First-principles data

| Compound | Symmetry | Functional | Result | measured |
|---|---|---|---|---|
| InAl3PSb3 | R3m | PET-OMAD-S (machine-learned potential) | formation energy from the elements -0.15 eV atom⁻¹ | - |
| ordered Cd0.5Zn0.5Se | #33 | HSE06 hybrid DFT | calculated energy gap 1.92 eV | Cd0.5Zn0.5Se (alloy, F-43m): band gap = 2.1 eV (experimental value quoted from Adachi's 2009 compilation) |
| HfCo8 | #139 | DFT (PBEsol) | cell volume per atom 11.4 Å^3/atom | - |
| VW | #65 | PBEsol+DMFT | largest persistent d-electron local moment in the paramagnet 0.214 μ_B; largest equal-time local magnetic moment of any d shell 1.841 μ_B; quasiparticle mass renormalization 1.199 | - |
| SbOI3 | C2/m | rev-vdW-DF2 | cell volume per atom 31.6 Å^3/atom | - |
| NaBiHf2O6 | C2/m | HSE06 hybrid DFT | calculated minimum vertical band gap 4.400 eV; harmonic mean of the directional hole effective masses 1.708 m₀ | - |
| Tl2RuCl2Br4 | #12 | PBEsol+DMFT | largest persistent d-electron local moment in the paramagnet 1.714 μ_B; largest equal-time local magnetic moment of any d shell 2.116 μ_B | - |
| C5H8Cl8Ta2O5 | P21/c | r²SCAN+D3(BJ) | calculated minimum vertical band gap 3.221 eV | - |